When 10H-zinc monosulfide (biaxially strained by +1.5% in the (112̄0) plane) is calculated with r²SCAN, the unit cell dimension c is 31.60 angstrom, the density is 4.059 g/cc, the average distance from each atom to its closest neighbor is 2.343 angstrom, the shortest S nearest-neighbour distance is 2.343 angstrom, the longest center-to-vertex distance in the S coordination polyhedron is 2.359 angstrom and the strain component in the direction normal to (112̄0) is -1.131 %. In the lab, unstrained ZnS (10-layer polytype, P63mc) shows a = 3.824, c = 31.2 Å (diffraction). In the lab, unstrained ZnS (hexagonal, P63mc) shows a density of 4.09 g/cm³.

We ran HSE on InB₅P₆ (space group R3, #146) and found that its calculated band-gap energy is 1.72 eV.

We ran HSE on WVHf (space group P3m1, #156) and found that its average DOS within approximately ±0.2 eV of the Fermi level is 0.762 states/eV per atom and its ⟨v_F⟩ is 3.889 10⁵ m/s.

We ran PET-OMAD-S (machine-learned potential) on Rh2InSn (space group P4/mmm) (remark: without LO-TO splitting) and found that its highest Γ-point phonon frequency is 202 cm⁻¹.

When AlGaB2Sb3As (space group Pm) is calculated with DFT-LDA (remark: doubtful: it includes the strain energy of another functional's geometry), the ΔE_f is 0.21 eV/atom.

We ran GGA-PBEsol on tetragonal silicon(IV) sulfide (space group I4̄2d, #122) (remark: without LO-TO splitting) and found that its highest Γ-point phonon frequency is 540 cm⁻¹. In the lab, SiS2 (bulk chain structure of edge-sharing tetrahedra, Ibam) shows a highest zone-centre phonon of 630 cm⁻¹ (Raman).

We ran DFT-LDA on silver tetrachloroaurate (AgAuCl₄) (space group C2/c, #15) (biaxially strained by +2% in the (001) plane) (remark: without LO-TO splitting) and found that its highest Γ-point phonon frequency is 334 cm⁻¹.

When hexagonal tungsten mononitride (space group P6̄m2, #187) (biaxially strained by -1% in the (101̄0) plane) is calculated with SevenNet-0 (machine-learned potential), the min. optical phonon freq. at Γ (imag. as negative) is 325.7 cm⁻¹.

When BeZnCd4Se6 (space group Cm) is calculated with HSE, the aggregate shear-wave velocity V_S is 2.010 km s⁻¹ and the Debye characteristic temperature from elastic data is 227.8 K.

When LaAl2LuO6 (space group P3m1) is calculated with r²SCAN+D3(BJ), the average volume per atom is 12.5 Å³/atom.

We ran MACE-MPA-0 (machine-learned potential) on Al₃CuCa₃Si₂ (space group P6̄2m, #189) and found that its c44 is 52.05 GPa, its Poisson's ratio ν_H in the Hill approximation is 0.230, its polycrystalline P-wave velocity is 6.314 km s⁻¹, its aggregate shear-wave velocity V_S is 3.741 km s⁻¹ and its Debye characteristic temperature from elastic data is 455.8 K.

We ran r²SCAN on TaAg2Cu3 (space group P4mm) (at 4 GPa) and found that its min. optical phonon freq. at Γ (imag. as negative) is 77.07 cm⁻¹.

We ran evGW0@r²SCAN on Al₄NAs₂P (space group I4̄, #82) and found that its calculated band-gap energy is 1.82 eV.

We ran DFT-LDA on ZnCu₂Mn₂Hf (space group Imm2, #44) (remark: doubtful: it includes the strain energy of another functional's geometry) and found that its ΔE_f is 0.00 eV/atom.

We ran DFT-LDA on SrCaPd2Au8 (space group Imm2) (remark: doubtful: it includes the strain energy of another functional's geometry) and found that its ΔE_f is -0.47 eV/atom.

When ZnNiCoZr (space group F4̄3m, #216) (+1% [111] uniaxial strain, lateral dimensions fixed) is calculated with PET-OMat-S (machine-learned potential), the min. optical phonon freq. at Γ (imag. as negative) is 147.4 cm⁻¹.